Compound; Space group; Case; Theory; Remark; net spin moment [μB per atom]; observed
B27 FeB; -; -; LDA; -; 0.54; saturation moment per atom 0.56 μB (FeB type, bulk magnetic measurements)
Sr3CdFe2O6; C2/m; +1.6% biaxial strain in the (100) plane, other dimensions held; PBE; -; 0.56; -
MnCoSb4; P2/m; -; r2SCAN; -; 0.37; -
TaCoAs; Pnma; -; PBE; -; 0.00; -
Ni; Fm-3m; spins ferromagnetic; r2SCAN; -; 0.73; Ni (Fm-3m): saturation moment per atom 0.6 μB (bulk value)
ZnNiC2O6; R-3; -; PBE; -; 0.20; -
Mn3Ag2Zn5; P4/mmm; -; LDA; -; 0.81; -
L12 FePt3; -; -; PBEsol; not the ground state; 1.03; FePt3 (disordered, Fm-3m): saturation moment per atom 1 μB (disordered by plastic deformation, 24.9 at.% Fe)
WTiS2Te2; P-6m2; -; PBE+D3(BJ); -; 0.04; -
TiNbO4; I-4m2; +3.6% biaxial strain in the (001) plane; PBEsol; -; 0.07; -
Sr3V2O5F2; I4/mmm; -; r2SCAN; -; 0.00; -
ZrNb4CrN6; P3m1; -; PBEsol; -; 0.16; -
CoAg; R-3m; +2.25% uniaxial strain along [0001]; PBEsol; -; 0.85; -
C15b HfNi5; -; -; LAK; doubtful; 0.29; -
Zr2VRu3Si3; Amm2; +5.4% shear strain between [100] and [010]; LDA; -; 0.00; -
CoNiZn8O10; Cm; -; r2SCAN; -; 0.05; -
RhCu; Pmma; -; r2SCAN; -; 0.48; -
CuNb2MoCo8; P-4m2; on the lattice of TiNb2MoCo8; PBE; doubtful; 0.81; -
LiCoRe2O8; C2/c; -; r2SCAN; -; 0.17; -
yavapaiite-type BaMoP2O8; -; -; PBEsol; -; 0.17; -
BaYMn2O5; P4/mmm; +2.4% uniaxial strain along [001]; PBEsol; not the ground state; 0.90; unstrained BaYMn2O5 (P4/nmm): saturation moment per atom 0.1056 μB (powder, magnetization)
Mn2PtGa; Pmmm; +2% uniaxial strain along [010]; PBEsol; -; 0.00; -
Co4SnP; P-6m2; -; PBE; -; 0.24; -
CaTiAsBr; Pmm2; -; HSEsol; -; 0.49; -